| compound | space group | case | method | remark | result | measured |
|---|---|---|---|---|---|---|
| CaNi2Sb2 | I4/mmm, tetragonal | - | r2SCAN | - | volume 20 A^3/atom | - |
| Ta2CoNiSi4 | Pm | - | HSE06 | - | density of states within about 0.2 eV of the Fermi energy 0.301 states/eV per atom | - |
| LuSe5 | Cmcm, orthorhombic | under 3 GPa | r²SCAN+D3(BJ) | - | unit-cell edge length a 3.836 Å; unit-cell edge length b 14.06 Å; unit cell dimension c 10.87 Å; density 6.457 g/cm^3; ⟨dNN⟩ 2.593 Å; shortest bond length from Se to its first coordination sphere 2.421 Å | - |
| CuIn2SbSe2 | I-4m2 | - | r2SCAN | - | volume 28 A^3/atom | - |
| C2H4N2Se2 | P21/c, monoclinic | under 0.5 GPa | HSE06+D3 | - | calculated energy gap 2.6 eV | - |
| Na2O6RuSc | P4/mmm, tetragonal | P4/mmm site ordering, fraction of unlike pairs = 33% | OFR2 | doubtful: it includes the strain energy of another functional's geometry | energy relative to the Fm-3m ordering 147.0 meV atom⁻¹ | - |
| CdLiRbSe2 | I-4m2, tetragonal | - | r2SCAN | - | elastic constant C13 12.66 GPa; elastic constant C33 39.50 GPa; elastic constant C44 8.46 GPa; Poisson's ratio (Hill) 0.271; longitudinal acoustic velocity (polycrystalline average) 3.083 km/s; polycrystalline shear wave velocity 1.727 km/s | - |
| Au2GdSi2 | P4/nmm, tetragonal | - | PET-OMat-S (machine-learned potential) | - | volume 19 A^3/atom | Au2GdSi2 (I4/mmm): volume 18.30 Å³/atom (diffraction) |
| FeGaMnV | P42/mmc, tetragonal | - | r2SCAN | doubtful: the cell isn't fully relaxed | volume 12 A^3/atom | - |
| CoSnTa | P-62m, hexagonal | - | PET-OMat-S (machine-learned potential) | without LO-TO splitting | ω_max(Γ) 272 cm^-1 | - |
| Al3N2P2Sb | P3m1, trigonal | - | r2SCAN | - | enthalpy of formation -0.5 eV/atom | - |
| Cd2Cu4HfS8Sn | Amm2, orthorhombic | uniaxial strain ∥ [100]: +0.8% | HSE06 | - | unit-cell edge length a 8.023 Å; unit-cell edge length b 7.957 Å; unit cell dimension c 10.79 Å; density 4.978 g/cm^3; ⟨dNN⟩ 2.380 Å; shortest bond length from Hf to its first coordination sphere 2.397 Å | - |
| tin selenide (SnSe) | P63/mmc, hexagonal | - | PBEsol | - | enthalpy of formation -0.4 eV/atom | SnSe (Pnma): formation enthalpy -21.5 kcal/mol (298 K) |
| AgCuF2Pb2S2 | P-4m2, tetragonal | - | HSE06 | - | strong optical absorption onset E_onset at 10 μm⁻¹ 2.617 eV; power reflection coefficient at 589 nm 23.67 %; optical constant n at 589 nm 2.895; absorption index k at 589 nm 0.000; optical constant n at 193 nm 1.951; absorption index k at 193 nm 1.576 | - |
| Al4Zr5 | P63/mcm, hexagonal | - | PET-OMat-S (machine-learned potential) | - | volume 20 A^3/atom | - |
| Ni4AgAl5 | P4/mmm | - | PET-OMat-S (machine-learned potential) | - | isotropic shear modulus μ (Hill approximation) 57.48 GPa; VRH Young's modulus 151.6 GPa; elastic constant C11 188.0 GPa; elastic constant C12 116.7 GPa; elastic constant C13 120.1 GPa; elastic constant C33 167.9 GPa | - |